Computed values

When platinum (Fm-3m, no. 225) is calculated with DFT (PBE), the second-order elastic constant C44 is 62.86 GPa, the Voigt-Reuss-Hill Poisson ratio ν_VRH is 0.398, the longitudinal sound velocity vl (polycrystalline) is 3.947 km s⁻¹, the shear sound speed (polycrystalline) is 1.622 km s⁻¹ and the Debye temperature (elastic) is 218.8 K. When it is measured, the C44 is 76 GPa (fcc), the Poisson's ratio is 0.3961 (298 K, quasi-isotropic), the longitudinal speed of sound is 3.96 km/s (polycrystal, 293 K), the transverse speed of sound is 1730 m/s, or 1.73 km/s (293 K) and the Debye temperature is 225 K (average value).
When AlBNSb (P-6m2, no. 187) is calculated with PET-MAD-S 1.6+D3(BJ) (machine-learned potential), the second-order elastic constant C44 is 11.55 GPa.
When the indium gallium aluminum antimonide InGaAlSb3 (P3m1, no. 156) is calculated with MACE-MPA-0 (machine-learned potential), the second-order elastic constant C44 is 18.92 GPa, the Voigt-Reuss-Hill Poisson ratio ν_VRH is 0.294, the hardness (Vickers, empirical estimate) is 3.335 GPa, the longitudinal sound velocity vl (polycrystalline) is 3.882 km s⁻¹, the shear sound speed (polycrystalline) is 2.098 km s⁻¹ and the Debye temperature (elastic) is 220.0 K.
When Hg4Se3Te (P3m1, no. 156) (constrained to the Cd4Se3Te lattice) is calculated with DFT (PBEsol), the second-order elastic constant C44 is 10.57 GPa, the Voigt-Reuss-Hill Poisson ratio ν_VRH is 0.393, the longitudinal sound velocity vl (polycrystalline) is 2.925 km s⁻¹, the shear sound speed (polycrystalline) is 1.228 km s⁻¹ and the Debye temperature (elastic) is 133.7 K.
We ran DFT (PBEsol) on NbP (I41md) and found that its second-order elastic constant C44 is 100.7 GPa, its Voigt-Reuss-Hill Poisson ratio ν_VRH is 0.269, its longitudinal sound velocity vl (polycrystalline) is 7.270 km s⁻¹, its shear sound speed (polycrystalline) is 4.088 km s⁻¹ and its Debye temperature (elastic) is 542.6 K. Experimentally, NbP (I41md) has a C44 of 109 GPa (tetragonal non-centrosymmetric, single crystal, 77 K, ultrasound pulse-echo).
We ran PET-MAD-S 1.6 (machine-learned potential) on the yttrium scandium nitride YScN2 (P3m1, no. 156) and found that its second-order elastic constant C44 is 137.2 GPa.
When the strontium tin titanium oxide Sr2SnTiO6 (P4/mmm, no. 123) is calculated with rigid-ion Morse (force field), the second-order elastic constant C44 is 104.0 GPa.
When In2TeSe (R3m, no. 160) is calculated with PET-OMat-S+D3(BJ) (machine-learned potential), the second-order elastic constant C44 is 10.96 GPa.
We ran SevenNet-0 (machine-learned potential) on wurtzite MgO (P63mc) (on the lattice of ZnO) and found that its second-order elastic constant C44 is 45.00 GPa, its Voigt-Reuss-Hill Poisson ratio ν_VRH is 0.311, its longitudinal sound velocity vl (polycrystalline) is 7.832 km s⁻¹, its shear sound speed (polycrystalline) is 4.105 km s⁻¹ and its Debye temperature (elastic) is 590.4 K. When MgO (periclase, Fm-3m) is measured, the longitudinal speed of sound is 9.7 km/s (298 K, VRH aggregate from single-crystal moduli). When unstrained MgO (Fm-3m) is measured, the Poisson's ratio is 0.18 (298 K) and the Debye temperature is 945 K (300 K, from elastic constants). When unstrained MgO (rock salt, Fm-3m) is measured, the transverse speed of sound is 6.04 km/s (293 K, Hill average of single-crystal constants, resonance).
When fcc iridium is calculated with DFT (r2SCAN), the second-order elastic constant C44 is 277.2 GPa, the Voigt-Reuss-Hill Poisson ratio ν_VRH is 0.239, the longitudinal sound velocity vl (polycrystalline) is 5.572 km s⁻¹, the shear sound speed (polycrystalline) is 3.264 km s⁻¹ and the Debye temperature (elastic) is 445.0 K. Experimentally, it has a C44 of 270 GPa (0 K), a Poisson's ratio of 0.26 (fcc, 298 K, annealed), a longitudinal speed of sound of 5380 m/s (fcc, 293 K), a transverse speed of sound of 3042 m/s (polycrystal, 293 K) and a Debye temperature of 420 K (cubic).
We ran PET-OMAD-S (machine-learned potential) on Sn2Pb2Se3Te (P4/mmm) and found that its second-order elastic constant C44 is 9.95 GPa, its Voigt-Reuss-Hill Poisson ratio ν_VRH is 0.310, its longitudinal sound velocity vl (polycrystalline) is 3.302 km s⁻¹, its shear sound speed (polycrystalline) is 1.732 km s⁻¹ and its Debye temperature (elastic) is 188.1 K.
We ran DFT (PBEsol) on YGaAlN3 (P3m1) (remark: doubtful: the cell is unstable against strain in DFT) and found that its second-order elastic constant C44 is 79.20 GPa.